DFT results

compound; symmetry; functional; mean atomic volume [A^3/atom]; expt.
GaBr₃; #14; r2SCAN+D3; 32.4; volume 32.76 Å³/atom (diffraction)
Mg₇Si₄O₁₆H₂; #5; RPBE; 10.0; Mg7Si4O16H2 (Pmma): volume 9.28 Å³/atom (diffraction)
Ta₂K₃AsS₁₁; #9; r²SCAN; 25.5; volume 24.22 Å³/atom (100 K, diffraction)
1T-ZrS2; P-3m1; optB86b-vdW; 22.5; -
vacancy-ordered double perovskite Cs2TeBr6; Fm-3m; SCAN; 37.0; volume 35.71 Å³/atom (diffraction)
C11b CuHf₂; -; HSEsol; 18.4; volume 18.64 Å³/atom (diffraction)
MnP-type IrSi; Pnma; PBE0; 13.9; volume 13.99 Å³/atom (diffraction)
LiInS2; Pna21; PBE; 23.4; volume 22.43 Å³/atom (diffraction)
K2AgIn3Se6; C2/c; HSE06+D3; 28.8; volume 29.69 Å³/atom (293 K, diffraction)
BiCdO2Cl; P21/m; vdW-DF3-opt2; 19.0; volume 18.65 Å³/atom (293 K, diffraction)
NaAsS₂; #14; optB86b-vdW; 23.0; volume 23.00 Å³/atom (diffraction)
rock-salt RbI; -; r2SCAN+D4; 49.9; volume 49.47 Å³/atom (diffraction)